Simulation summary

Calculations on GaCl₂F (space group #2) with r2SCAN+rVV10 yield a volume of 20.6 Å³ per atom.

With r²SCAN, we obtain for Fe₂CoCu(102) surface (space group #123) a work function of 4.74 eV.

With r²SCAN, we obtain for the (10-11) surface of YFe3 (space group R-3m) a surface energy of 1.72 J/m².

Calculations on ordered Ta₀.₅Nb₀.₅SiN₃ (space group #25) with r²SCAN yield a net magnetic moment of 0.00 μB per atom.

With PBEsol+DMFT at 600 K with a fixed double counting, we obtain for Co₆Ni₄Pd₃Cu₁₁ (space group #139) (double counting: fixed, bands: pbesol, kelvin: 600) a magnetic ions' share of the states at the poorer edge of the gap by DMFT, taken as 0 if there is no gap or a wide band sets it of 0.00 %.

Calculations on Fe₅CoGeP₂ (space group #6) with r²SCAN yield a formation energy of -0.22 eV per atom.

With r²SCAN, we obtain for Y₂HfSi (space group #140) a density of 6.02 g/cm³, an energy above competing phases of 166 meV/atom, a cohesive energy of 5.21 eV/atom and a states at Fermi level of 0.40 per eV per atom.

Calculations on Mg₅As₂Te₂ (space group #164) with r2SCAN+rVV10 yield a net magnetic moment of 0.00 μB per atom.

Calculations on CsFeTi2O6 (space group Immm) with r2SCAN+U+rVV10 yield a shear modulus of 32 GPa and a Young's modulus of 84 GPa.

Calculations on Ba₃Mn₃Hg₂As₃ (space group #129) with r²SCAN yield a bulk modulus of 40 GPa.

With r2SCAN+DMFT at 600 K with a fixed double counting, paramagnetic, we obtain for Cr₂Co₄P₃ (space group #174) (double counting: fixed, bands: r2scan, kelvin: 600) a paramagnet's gap by DMFT of 0.0 eV and an instantaneous local moment by DMFT of 2.5 μB.

With r²SCAN, we obtain for V3Mn2Fe (space group Cmmm) a formation energy of -0.18 eV per atom.

Calculations on ScZrN (space group #156) with r²SCAN yield a largest atomic moment of 0.11 μB, a magnetisation of 0.06 T and a size of the spin polarisation at Fermi level of 73 %.

Calculations on ordered Mg₀.₅Zn₀.₅Mn (space group #216) with r²SCAN yield a bulk modulus of 68 GPa.

With r²SCAN, we obtain for TiCr₂Ir₃ (space group #51) a volume of 14.1 Å³ per atom.

Calculations on TiNb₅Mn₉Sn₅ (space group #82) with r²SCAN yield a shear modulus of 47 GPa and a Young's modulus of 125 GPa.

With r²SCAN, we obtain for SrCoSb₂S₅ (space group #63) a formation energy of -0.76 eV per atom.

Calculations on AlNb2N3 (space group P63/mmc) with r²SCAN yield a formation energy of -1.38 eV per atom.

Calculations on Ba₃Tc₂O₇ (space group #139) with r²SCAN yield a bulk modulus of 137 GPa.

Calculations on defect chalcopyrite HgAl2Se4 (space group I-4) with HSE06 yield a calculated band gap of 2.41 eV.

With r2SCAN0, we obtain for Na₂Se₂O₇ (space group #2) a formation energy of -1.14 eV per atom. When Na2Se2O7 (phase not stated) is measured, the formation enthalpy is -1319.2 kJ/mol (single crystal, 298.15 K, from enthalpy of dissolution in water, solution calorimetry).

Calculations on Lu₄O₅ (space group #24) with r²SCAN yield a formation energy of -3.52 eV per atom.

Calculations on ordered MgSiAs₀.₅P₁.₅ (space group #5) with HSE06 yield a calculated least direct gap of 1.93 eV, a density of 2.64 g/cm³ and an energy above competing phases of 3 meV/atom.

Calculations on Cs3Mn3GaAsF9 (space group C222) with r²SCAN yield a formation energy of -2.59 eV per atom.

With r2SCAN+rVV10, we obtain for Bi₂ZnFeTe₅ (space group #12) a volume of 30.9 Å³ per atom.

Calculations on CoTi₂Te₅ (space group #164) with r2SCAN+rVV10 yield a volume of 25.5 Å³ per atom.

Calculations on CuB₂O₄ (space group #141) with r2SCAN+U yield a calculated band gap of 2.38 eV. Experiment gives CuB2O4 (I-42d) an optical gap of 4.0 eV (roughly, the edge of charge-transfer absorption, at an unstated temperature).

With r2SCAN+rVV10, we obtain for Ca₅Bi₃ (space group #193) (remark: the magnetic order is undecided) a net magnetic moment of 0.12 μB per atom.

Calculations on Ge2TcO6 (space group Pbcn) with r²SCAN yield a density of 6.43 g/cm³, an energy above competing phases of 43 meV/atom and a cohesive energy of 5.18 eV/atom.

With r²SCAN, we obtain for RbTiTe2 (space group R-3m) a shear modulus of 17 GPa and a Young's modulus of 44 GPa.

Calculations on Ba3NiTe4 (space group P21/c) with r²SCAN yield a formation energy of -1.61 eV per atom.

With r²SCAN, we obtain for GeSi3 (space group C2221) a formation energy of 0.01 eV per atom.